Nb3CP2 (R32, No. 155) by DFT-PBEsol → formation enthalpy -0.62 eV/atom
TiSSe, sheet by MS2 (remark: doubtful) → electron work function 5.46 eV
Ba2ZrHfO6 (P4/mmm) by DFT-PBE → formation enthalpy -3.34 eV/atom
MgI2 (R-3m) by GW (G0W0 from PBE) → calculated energy band gap 4.88 eV
Mo3WS8 (Imm2, No. 44), under biaxial strain of +1% in the (010) plane by DFT-r2SCAN → calculated minimum direct energy gap 1.536 eV
Ag2ZnSnS4 (I-4, No. 82) by r2SCAN+D3(BJ)-ATM → average volume per atom 22.7 Å³/atom
CsCaHfNbO6 (F-43m) by DFT-PBEsol (remark: doubtful) → hole effective mass (harmonic mean over directions) 1.418 mₑ
Li8SrCdB4O12 (P2/m, No. 10) by DFT-PBEsol → calculated minimum direct energy gap 3.443 eV
CdZnSeTe (P3m1, No. 156) by DFT-PBE → minimum optical phonon frequency ω_min at the Γ point (imaginary modes negative) 35.36 1/cm
PtPdNi2Ge4 (Pm, No. 6), under uniaxial strain of -1% in the [001] direction by DFT-r2SCAN → calculated energy band gap 0.00 eV
Pb2HfTiO6 (P4mm, No. 99), under biaxial strain of +3% in the (001) plane by DFT-HSE06 → calculated energy band gap 3.73 eV
cuprite (Cu2O), under uniaxial strain of -3% in the [111] direction by DFT-PBE → average volume per atom 13.3 Å³/atom [experiment: unstrained Cu2O (Pn-3m): volume 12.96 Å³/atom (diffraction)]